Calculations on γ-InSe with vdW-DF2 yield a cell volume per atom of 33.8 Å^3/atom.
With revPBE, we obtain for cubic B6 Y1 (Pm-3m, #221) a cell volume per atom of 10.0 Å^3/atom.
With r²SCAN+rVV10, we obtain for layered perovskite Sr2Nb2O7 (Cmc2_1, #36) a cell volume per atom of 13.7 Å^3/atom. Measurements on Sr2Nb2O7 (Cmc21) find a volume of 13.58 Å³/atom (diffraction).
With MACE-MPA-0 (a learned potential that was trained on PBE), at its own relaxed structure and not DFT's, we obtain for orthorhombic Ge1 Ir1 (Pnma, #62) a cell volume per atom of 15.9 Å^3/atom. When it is measured, the volume is 15.37 Å³/atom (diffraction).